DFT results

Compound; Space group; System; Method; Remark; Result; observed
tetragonal Rh3Sn; I4/mmm; -; WC; -; "mean density of states in a window of roughly ±0.2 eV centred on E_F 1.315 states/eV per atom; ⟨v_F⟩ 2.051 10⁵ m/s; relative energy vs. the P63/mmc polymorph 0.89 meV atom⁻¹"; -
trigonal Y3AsTe2; P-3m1; -; HISS+SOC; -; mean atomic volume 27.4 Å^3/atom; -
δ1-MoN; -; +2.25% shear, axes [1-100] and [11-20]; DFT-LDA; without LO-TO splitting; highest phonon wavenumber at q = 0 (without LO–TO splitting) 525 1/cm; -
tetragonal BaZnGaSi2; I-4m2; -; PET-MAD-S 1.6 (machine-learned potential); -; lowest zone-centre optic mode frequency (negative when imaginary) 105.2 1/cm; -
hexagonal Ba2Zn2SiSn; P-6m2; -; HSE06 hybrid DFT; -; "mean density of states in a window of roughly ±0.2 eV centred on E_F 0.187 states/eV per atom; isotropic shear modulus μ (Hill approximation) 28.70 GPa; Young's modulus (Voigt–Reuss–Hill average) 69.97 GPa; stiffness matrix element C11 89.27 GPa; stiffness matrix element C12 22.04 GPa; stiffness matrix element C13 24.82 GPa"; -
monoclinic Mg6Ga3Si2Ge; C2; (001)-plane biaxial strain: -2.4%, cell clamped out of plane; HISS; -; "mean density of states in a window of roughly ±0.4 eV centred on E_F 0.146 states/eV per atom; strain energy 12.85 meV atom⁻¹; mean in-plane stress σ_∥ (positive = tensile) -4.677 GPa"; -
Ti2Rh4SiGe; Cmmm; -; PET-OMat-S (machine-learned potential); without LO-TO splitting; highest phonon wavenumber at q = 0 (without LO–TO splitting) 338 1/cm; -
trigonal BaZnO2; P3121; -; PBEsol0; -; mean atomic volume 16.3 Å^3/atom; volume = 17.00 Å³/atom (diffraction)
orthorhombic AuCOBr; Pmmn; -; PET-OMAD-S+D3(BJ) (machine-learned potential); doubtful: it relaxed to a cell whose proportions differ from the given one's by over 8%; lowest zone-centre optic mode frequency (negative when imaginary) 26.31 1/cm; -
wurtzite CdTe; P63mc; -; HSE06 hybrid DFT; -; theoretical lowest direct bandgap 1.558 eV; CdTe (P63mc): band gap = 1.47 eV (film, UV-Vis absorption)
HgAs2; Fmmm; -; r2SCAN meta-GGA; doubtful: two programs disagree under PBEsol; mean atomic volume 25.7 Å^3/atom; -
tetragonal Sn2MnO4; P42/mbc; -; HSE06 hybrid DFT; not the ground state; heat of formation -1.40 eV per atom; -